DFT results

According to PET-MAD-S 1.6 (machine-learned potential), Ga2Al5P4Bi3 in R3m, no. 160 has a bulk modulus of 59 GPa.
At the LDA level, orthorhombic copper germanate (uniaxial strain ∥ [010]: -1.5%) (remark: not the ground state) shows a largest spin moment on one atom of 0.000 μB.
At the MS0 level, LaNi2P2 in I4/mmm, no. 139 (at a pressure of 2.5 GPa) shows a density of states within about 0.2 eV of the Fermi level of 0.355 states/eV per atom.
According to r2SCAN, MgHgS2 in P3m1 (+2.25% uniaxial strain along [1-100]) (remark: without LO-TO splitting) has a top optical phonon of 356 cm-1.
At the MN12-SX level, TaVSi2P2 in P4mm, no. 99 (lattice fixed to that of TaVSi2As2) shows a density of states within about 0.2 eV of the Fermi level of 0.153 states/eV per atom.
According to LDA+SOC, Pt2CoNi in C2/m, no. 12 has a density of states within about 0.2 eV of the Fermi level of 1.250 states/eV per atom, a largest spin moment on one atom of 1.850 μB and a largest orbital moment on one atom, in size of 0.060 μB.
According to optB88-vdW, AgAuSn8 in C222, no. 21 has a volume of 26.5 Å³/atom.
At the PBEsol level, TaWCu2 in Pm, no. 6 shows a density of 14.58 g/cm³, a mean distance to the nearest neighbour of 2.518 Å, a lattice constant a of 2.588 Å, a lattice constant b of 4.203 Å, a lattice constant c of 5.307 Å and a β of the conventional cell of 103.9 °.
According to GFN1-xTB (tight binding), In5NP2As2 in R3m, no. 160 (-1.6% isotropic strain within the (0001) plane) has a volume of 24.5 Å³/atom.
At the DD-r²SCANH level, BaCaF2Br2 in P4mm, no. 99 (lattice fixed to that of BaSrF2Br2) shows a calculated band gap of 7.24 eV.
According to WC, TiRuFeGe in F-43m, no. 216 has a volume of 12.8 Å³/atom.
At the PBEsol+D3 level, Mg2HgS3 in Cc, no. 9 shows a volume of 22.9 Å³/atom.
At the PBEsol level, MnRu2Sn in Fm-3m, no. 225 (remark: not the ground state) shows a net moment of 0.77 μB/atom.
When CdSe (P63mc) is measured, the band gap is 1.7 eV (hexagonal). At the DD-r²SCANH level, wurtzite cadmium selenide shows a calculated band gap of 1.67 eV.
At the r²SCAN+D3(BJ) level, Zr2TiTe2 in Cmcm, no. 63 shows a density of 6.638 g/cm³, a mean distance to the nearest neighbour of 2.898 Å, a lattice constant a of 5.174 Å, a lattice constant b of 18.14 Å, a lattice constant c of 5.175 Å and a mean distance from Zr to its 10 nearest neighbours of 3.102 Å.
According to LDA (VWN), Ti4Ga2CN in P-3m1, no. 164 (remark: doubtful: the average over energy may be far from the value at the Fermi level itself, and can even change the other way) has a density of states within about 0.2 eV of the Fermi level of 0.425 states/eV per atom.
According to LDA, Bi2Sb2SeSTe4 in P2/m, no. 10 has a volume of 29.5 Å³/atom.
According to HSE06, In4BAsP2Sb2 in Cm, no. 8 has a volume of 26.0 Å³/atom.
In the lab, WB2 (P6/mmm) shows a volume of 8.03 Å³/atom (diffraction). At the PBEsol level, WB2 (tungsten diboride) in Cmmm, no. 65 shows a volume of 8.7 Å³/atom.
According to PBEsol, NbPt2Zn3 in P4/mmm, no. 123 has a volume of 14.5 Å³/atom.
According to MGGAC, BeCdSn2As4 in I-42m, no. 121 (remark: doubtful) has a mean electron mass of 0.17 m_e.
At the r2SCAN level, Zr3S4Te2 in P-3m1, no. 164 (+1% isotropic strain within the (0001) plane) shows a density of states within about 0.2 eV of the Fermi level of 0.176 states/eV per atom.
According to HSE06, TiTaWMo in Pmmm, no. 47 has an energy of formation of 0.00 eV/atom.
At the HSE06 level, MoCrN in P4/nmm shows a calculated band gap of 0.00 eV.
At the DD-r²SCANH level, Sc2Se2Te in Immm, no. 71 shows a calculated smallest direct gap of 2.131 eV.
According to MACE-MPA-0 (machine-learned potential), RbKAuAs in P21/m, no. 11 (-2.25% isotropic strain within the (010) plane) has a volume of 31.7 Å³/atom.
At the HSE06 level, Na2Ca2SbBi in P4mm shows an energy of formation of -0.73 eV/atom.
According to LDA, In2Ga2AsP2Sb in P2 (-2% biaxial strain in the (100) plane) (remark: doubtful: the gap is so narrow that the bands may be crossed or inverted) has a calculated smallest direct gap of 0.033 eV.
According to HSE06, Rb2SnBrI3 in Immm, no. 71 has a calculated band gap of 1.28 eV.
At the PBEsol level, PtPd3 in Cmmm, no. 65 (remark: without LO-TO splitting) shows a top optical phonon of 236 cm-1.
According to HSE06, GaPO2Se2 in P1, no. 1 has a calculated band gap of 3.39 eV.
According to PBEsol, CrAl in Pm-3m, no. 221 (remark: not the ground state; without LO-TO splitting) has a top optical phonon of 332 cm-1.